Simulation summary

When ScP2 (Pnma) is calculated with r2SCAN, the ΔEf is -0.97 eV per atom.

We ran PBEsol, at 300 K with vibrations on wurtzite BeO (P63mc) and found that its mean atomic volume at T = 300 K from the PBEsol functional with lattice vibrations is 6.98 Å3/atom. In the lab, it shows a volume of 6.90 Å³/atom (diffraction).

When CsBe3SeI5 (C2) is calculated with r2SCAN+rVV10, the volume per atom is 33.1 Å3/atom.

When Fe2CrVO6 (R3) is calculated with r2SCAN+U, the volume per atom is 10.0 Å3/atom.